[DFT-r2SCAN] Ti3Mo2Cu (space group P4/mmm), neutral Cu_Mo center, 24-atom cell, from the pure elements: formation enthalpy = -0.18 eV
[DFT-r2SCAN] LiSrP (space group P63/mmc), neutral V_Sr center, 24-atom cell, from the pure elements: formation enthalpy = 4.56 eV
[DFT-r2SCAN] Ba3Cu4P4 (space group P-3m1), Sr substituting for Ba (site 2 of 2), 1 in 9: near-Fermi-level density of states (DOS, window half-width ≈ 0.4 eV) = 0.402 states/eV per atom
[MACE-MPA-0 (machine-learned potential)] (010) WSb2S surface (space group C2/m), 7.9 Å film: surface energy σ = 0.51 J m⁻²
[r²SCAN+rVV10] Sr2Ni6Sn (space group C2/m): cell volume per atom = 16.5 Å³ per atom
[DFT-PBEsol] ReOF2, Mn_Re center in a sheet, 1 in 8 (remark: doubtful): work function φ = 7.08 eV
[r²SCAN+D3(BJ)] W2SnS4Se2 (space group Cm), 2D slab, 1 layer: mean nearest-neighbour distance = 2.463 Å, distance between the outermost atomic planes = 3.450 Å, cell parameter a = 3.331 Å, lattice constant b = 17.85 Å
[HISS] HfSnPtSe6 (space group R3), 2D slab, 2 layers: electron affinity χ = 4.70 eV
[DFT-HSE06] CsLiMoO4 (space group P63): calculated energy band gap = 6.24 eV; vs experimental value: CsLiMoO4 (F-43m): optical gap = 4.2 eV (single crystal, optical absorption edge)
[DFT-PBEsol] Rb5CuSb2 (space group R-3m) (remark: doubtful): static dielectric constant = 14.6
[OFR2] Mg3Zn8Al (space group Cm), neutral Al_Zn center (site 2 of 4), 36-atom cell, from the pure elements (remark: doubtful: it includes the strain energy of another functional's geometry): formation enthalpy = 0.24 eV
[DFT-PBEsol] VCo2Pt (space group P4/mmm): near-Fermi-level density of states (DOS, window half-width ≈ 0.4 eV) = 0.924 states/eV per atom, degree of spin polarisation around E_F = -20.38 %, maximum spin magnetic moment on a single atom = 0.621 μB
[DFT-r2SCAN] BaRhIn2 (space group Cmcm), (001) surface, 16.0 Å film: near-Fermi-level density of states (DOS, window half-width ≈ 0.2 eV) = 0.573 states/eV per atom
[DFT-r2SCAN] Ru2Ir3Zn (space group P4/mmm), Mn_Ru center, 5.56% Mn: near-Fermi-level density of states (DOS, window half-width ≈ 0.4 eV) = 0.762 states/eV per atom, degree of spin polarisation around E_F = 1.52 %, total spin moment per cell = 2.245 μB, maximum spin magnetic moment on a single atom = 3.337 μB
[DFT-HSE06] Sc4Ru2NiGa (space group R-3m), neutral Ga vacancy, 32-atom cell: near-Fermi-level density of states (DOS, window half-width ≈ 0.4 eV) = 0.409 states/eV per atom
[DFT-HSE06] (110) Au4Al3 surface (space group I4/mmm), 12.2 Å film: calculated energy band gap = 0.00 eV